DFT results

compound; symmetry; case; lab value; method; remark; ionisation energy [eV]
SrMg₂I₆; -; substitutional Br impurity at the I site (next to 2 Mg and 1 Sr) in a sheet, 1/18 substitution; -; r2SCAN meta-GGA; -; 6.84
NiO2; P63mc; sheet, 3 layers; -; rVV10; -; 8.09
LiTlCl₄; C2/m; isolated sheet, 3-layer; -; HSE06+D3; -; 8.92
ordered CuIn₀.₅Al₀.₅Te₂; I4̄; (100)-oriented surface, t_film = 15.2 Å; -; r2SCAN+D4; -; 4.81
θ-Al2O3; C2/m; (100) surface, 11.5 Å film; -; HSE06@PBE; -; 8.25
Rb₂MoO₂S₂; C2/c; (001)-oriented surface, t_film = 8.4 Å; -; r2SCAN meta-GGA; -; 5.93
TeSe₂; R3̄m; isolated sheet, 1-layer-thick film; -; optPBE-vdW; -; 5.85
ZrS₂Br₂; C2/m; isolated sheet, 1-layer-thick film; -; r2SCAN+D3(BJ); -; 6.43
ordered Cd₀.₅Zn₀.₅Te; Pmc2₁; (110)-oriented surface, t_film = 7.7 Å; -; r2SCAN meta-GGA; -; 5.53
alpha-Li₂O; -; (311)-oriented surface, t_film = 18.0 Å; -; HSE06 hybrid DFT; -; 5.13
Sr₂Pb; Pnma; (001)-oriented surface, t_film = 5.0 Å; -; HSE06 hybrid DFT; doubtful: the run may have ended in a false, metastable or unconverged electronic or spin state; 2.61
BeZnTe2; Pmc21; (010) surface, 21.4 Å film; -; r2SCAN meta-GGA; -; 5.29
Hg₃STe₂; Cmc2₁; (010)-oriented surface, t_film = 7.7 Å; -; DFT (PBEsol); -; 5.09
ordered ZrS₁.₅Se₀.₅; Pmn2₁; isolated sheet, 1-layer-thick film; ZrS1.5Se0.5 (alloy, P-3m1): ionisation energy 6.74 eV ((001) face, photoemission threshold); r2SCAN+D3(BJ); -; 6.46
BaCuPS4; I-4; (100) surface, 13.5 Å film; -; r2SCAN meta-GGA; -; 4.99
TiBr2; C2/m; sheet, 2 layers; -; DFT-LDA; -; 4.44